Simulation summary

crystal, space group, theory, result, experiment
Ga3P2Sb, P3m1, HISS+SOC, computed smallest direct gap 0.551 eV, "Ga3P2Sb (alloy, F-43m): band gap 1.65 eV (film)"
intermetallic TiAuGa2, P4/mmm, HSE06, density of states within about 0.2 eV of the Fermi level 0.371 states/eV per atom; mean Fermi velocity 6.267 10⁵ m/s; shear modulus (Hill average) 50.76 GPa; Young's modulus (Hill average) 134.7 GPa; elastic constant C11 185.2 GPa; elastic constant C12 113.2 GPa, -